DFT (r2SCAN) predicts that monoclinic Bi4 S7 Sn1 in Cm (uniaxially strained by -3% along [100]) has a cell volume per atom of 26.1 Å3/atom.
hybrid DFT (HSE06) predicts that orthorhombic Ca3 Ge1 O1 in Imma has a cell volume per atom of 21.0 Å3/atom. As measured, Ca3 Ge1 O1 (Pm-3m) has a volume of 21.14 Å³/atom (diffraction).
HSE12s gives Ca8Co in Fm-3m a cell volume per atom of 39.2 Å3/atom.
EAM (force field) predicts that tetragonal Pd7 W1 in I4/mmm (P = 1.5 GPa) has a cell volume per atom of 15.1 Å3/atom.
DFT (r2SCAN) gives rhombohedral Ag6 Si1 in R3̄m a cell volume per atom of 17.0 Å3/atom.
HSE06+D3(BJ) gives Ta2SnS4Se2 in P3m1 a cell volume per atom of 20.5 Å3/atom.
SevenNet-0 (machine-learned potential) gives rhombohedral C1 Sb1 Zr6 in R3̄ a cell volume per atom of 21.2 Å3/atom.
DFT (r2SCAN) predicts that LiZrPdIn in P4/nmm has a cell volume per atom of 18.5 Å3/atom.
MACE-MPA-0 (machine-learned potential) gives tetragonal Ag1 Ni1 Rh4 Zn6 in I4/mmm a cell volume per atom of 13.9 Å3/atom.
DFT (PBEsol) predicts that rhombohedral Al5 As4 In2 Sb3 in R3m (uniaxially strained by -0.75% along [0001]) has a cell volume per atom of 26.9 Å3/atom.
hybrid DFT (HSE06) predicts that tetragonal Ge1 Rb2 Se4 Zn1 in P4/nbm has a cell volume per atom of 29.1 Å3/atom.
DFT (PBEsol) gives tetragonal Cd1 Pt2 Sc1 in P4/mmm (P = 20 GPa) a cell volume per atom of 15.4 Å3/atom.
DFT (PBEsol) predicts that hexagonal cesium manganese bromide in P6₃/mmc (biaxial ε∥ = -2%, (0001) plane) (remark: not the ground state) has a cell volume per atom of 30.5 Å3/atom. In the lab, unstrained CsMnBr3 (P63/mmc) shows a volume of 32.76 Å³/atom (diffraction).
DFT (PBEsol) predicts that cubic Mo3 V1 in Fm3̄m has a cell volume per atom of 14.7 Å3/atom.
BEEF-vdW predicts that cubic Ir1 Re3 in Pm3̄m has a cell volume per atom of 14.8 Å3/atom.
SevenNet-l3i5 (machine-learned potential) predicts that tetragonal Hf3 O8 Zr1 in P4̄m2 (biaxial ε∥ = -1%, (001) plane) has a cell volume per atom of 11.2 Å3/atom.
optB88-vdW gives orthorhombic Cs2 Si1 Zn1 in Cmcm a cell volume per atom of 38.0 Å3/atom.
r²SCANh gives rhombohedral Bi1 Fe1 O6 Tl2 in R3 (remark: not the ground state) a cell volume per atom of 13.6 Å3/atom.
GAM predicts that trigonal Ir1 K1 O2 in P3̄m1 has a cell volume per atom of 14.1 Å3/atom.
DFT (r2SCAN) predicts that monoclinic Bi1 Mg1 N4 Sb1 Zn1 in Pc has a cell volume per atom of 14.8 Å3/atom.
PET-MAD-S 1.6 (machine-learned potential) gives rhombohedral Al1 As6 In6 P1 in R3m (biaxial ε∥ = -2%, (0001) plane) a cell volume per atom of 26.4 Å3/atom.
PET-OMat-S (machine-learned potential) gives tetragonal Li8 Ni1 in I4/mmm a cell volume per atom of 16.8 Å3/atom.
mBEEF predicts that LiPd2Sb in Fm-3m has a cell volume per atom of 15.4 Å3/atom.
HSE06+D3 predicts that triclinic C₇H₆ClNO₂ in P1̄ has a cell volume per atom of 10.6 Å3/atom. As measured, it has a volume of 10.99 Å³/atom (293 K, diffraction).